Ga2TeS [P-6m2], -1.5% biaxial strain in the (0001) plane by HSE06 => theoretical minimum direct band gap 0.698 eV
willemite-II Si3N4 by PBEsol => lowest Γ-point phonon frequency excluding acoustic modes (imaginary reported as negative) 273.1 cm^-1, mean clamped-ion dielectric constant 4.732 [lab value: Si3N4 (phase not stated): electronic permittivity 4]
antiperovskite InLa3C by PBEsol => mean atomic volume 27.6 Å³ per atom
NiAs-type TiAs [P63/mmc] by optB86b-vdW (remark: without LO-TO splitting) => ω_max(Γ) 272 cm^-1
GaIn2Se3, 2D slab, uniaxial strain of -1% parallel to the shortest primitive vector by HSE06@PBE => electron affinity χ 3.80 eV
cubic ScLu3N [Pm-3m, cubic], under an applied pressure of 1.5 GPa by SCAN => theoretical electronic band gap 0.00 eV
trigonal Zn2SSe [P3m1, trigonal], under biaxial strain of +2% in the (0001) plane by SevenNet-0 (machine-learned potential) => mean atomic volume 22.5 Å³ per atom
monoclinic NiTiZr2Si4 [Pm, monoclinic] by MACE-MPA-0 (machine-learned potential) => K_0 129 GPa
trigonal SnCSi2O8 [P3m1, trigonal], under an applied pressure of 6 GPa by PBEsol => theoretical electronic band gap 3.09 eV
orthorhombic CdGeAs2 [Aem2, orthorhombic] by SevenNet-l3i5 (machine-learned potential) => mean atomic volume 26.5 Å³ per atom
cubic InMn3C [Pm-3m, cubic], ferromagnetic by PBE (remark: doubtful: it includes the strain energy of another functional's geometry) => E_f 0.02 eV per atom
Ruddlesden-Popper PbBa2O4, strained +3.6% in shear between [001] and [110] by HSE06@PBE => theoretical electronic band gap 2.22 eV [lab value: PbBa2O4 (I4/mmm): optical gap 1.45 eV (from a Tauc plot, at an unstated temperature, by diffuse reflectance, on a powder)]
tetragonal Al2YLuO6 [I-42m, tetragonal] by PBEsol+U => directionally averaged hole effective mass (harmonic mean) 1.022 m0
FeSi-type RuSi [P213, cubic] by PBEsol => K_0 231 GPa
tetragonal SnAl2PbO6 [I-42m, tetragonal] by MACE-MPA-0 (machine-learned potential) (remark: without LO-TO splitting) => ω_max(Γ) 683 cm^-1
Sr3FeVO7 [I4mm] by r2SCAN => highest spin moment of any atom 3.840 Bohr magnetons